According to GGA-PBEsol, a sheet of lanthanum diiodide (+0.8% biaxial strain in its plane) has an average distance from each atom to its closest neighbor of 3.331 Å, a vertical distance between the top and bottom atoms of 3.718 Å, a shortest I–neighbor distance in the first coordination shell of 3.331 Å and a distance from I to its farthest first-shell neighbor of 3.909 Å.
At the GGA-PBE level, In5AlP6 (Pm) shows a theoretical minimum direct band gap of 0.764 eV.
According to GGA-PBE, AlB2-type yttrium diboride (+2% biaxial strain in the (0001) plane, other dimensions held) (remark: without LO-TO splitting) has a highest phonon wavenumber at q = 0 (without LO–TO splitting) of 567 cm^-1.
According to r²SCAN, MgZn2O3 (P3m1) (P3m1 order with 17% unlike pairs) has a mean atomic volume of 11.8 Å³/atom.
According to HSE06@PBE, InBPSb (R3m) (at 1.5 GPa) has a theoretical bandgap of 0.99 eV.
At the MACE-MPA-0+D3(BJ) (machine-learned potential) level, tetradymite-type Sb2SeTe2 (+1% biaxial strain in the (0001) plane) shows a mean atomic volume of 30.0 Å³/atom. In the lab, unstrained Sb2SeTe2 (R-3m) shows a volume of 30.32 Å³/atom (302 K, diffraction).
At the r²SCAN level, ordered Hf0.5Ti0.5SnS4 (C2/m) shows a mean atomic volume of 22.7 Å³/atom.
According to GGA-PBEsol, TaVCN (P31m) has a crystal density of 10.81 g cm⁻³, an average distance from each atom to its closest neighbor of 2.129 Å, a lattice parameter a of 4.999 Å, a cell length c of 5.488 Å and an avg. NN distance at the V site (6 neighbors) of 2.109 Å.
At the DFT-LDA level, In2Ag3Bi2 (C2/m) (on the lattice of In2Ag3Sn2) shows a theoretical bandgap of 0.00 eV.
At the GFN1-xTB (tight binding) level, Si3C2Ge (P3m1) (at 2 GPa) (remark: doubtful: it relaxed to a cell whose proportions differ from the given one's by over 8%) shows a mean atomic volume of 14.3 Å³/atom.
At the GGA-PBEsol level, InGa2P3 (P3m1) (+1% biaxial strain in the (0001) plane) shows a lattice parameter a of 3.984 Å, a cell length c of 9.661 Å, a crystal density of 4.341 g cm⁻³, an average distance from each atom to its closest neighbor of 2.386 Å, a shortest Ga–neighbor distance in the first coordination shell of 2.346 Å and a distance from Ga to its farthest first-shell neighbor of 2.414 Å.
At the r²SCAN level, Cr3Ge (Pm-3m) (-1.5% biaxial strain in the (111) plane) shows an average electron speed at the Fermi level of 2.729 10⁵ m/s, a strain energy Es of 7.416 meV per atom and an average in-plane stress (tensile positive) of -6.478 GPa.
According to GGA-PBE, VCoSi (F-43m) has a mean atomic volume of 13.2 Å³/atom. In the lab, VCoSi (Pnma) shows a volume of 12.23 Å³/atom (293 K, diffraction).
At the GGA-PBEsol level, Bi3Sb (Pm) (remark: without LO-TO splitting) shows a highest phonon wavenumber at q = 0 (without LO–TO splitting) of 118 cm^-1.
According to SevenNet-l3i5 (machine-learned potential), Ca6MgTl (R-3m) (+3% biaxial strain in the (0001) plane) has a mean atomic volume of 36.3 Å³/atom.
According to PBE+D3(BJ), Ti2CS2 (I4/mmm) (at 6 GPa) has a mean atomic volume of 14.9 Å³/atom.
At the PET-OMat-S (machine-learned potential) level, Ru2Co3Cu5 (P-6m2) shows a mean atomic volume of 12.0 Å³/atom.
According to rigid-ion Morse (force field), ordered SrZr0.5Ti0.5O3 (I4/m) has a mean atomic volume of 13.1 Å³/atom.
At the GGA-PBEsol level, AgCrO2 (C2/m) (+1.5% biaxial strain in the (010) plane, other dimensions held) shows a net magnetic moment μ of 0.00 μB per atom.
At the GGA-PBE level, RbAgAu6S4 (Cm) (remark: doubtful) shows a me* of 0.36 m_0.
At the vdW-DF-cx level, Ga3NSe3 (P-62m) (at 1.5 GPa) (remark: doubtful) shows a me* of 0.46 m_0.
At the DFT-LDA level, Hf2TiNiSi4 (Pm) (remark: doubtful: it includes the strain energy of another functional's geometry) shows an E_form of -0.59 eV atom⁻¹.
At the SCAN level, ordered AlTe0.5Se0.25S0.25 (P3m1) shows a theoretical bandgap of 1.14 eV.
At the DFT-LDA level, ordered AlSe0.5S0.5 (P-6m2) shows a me* of 0.48 m_0.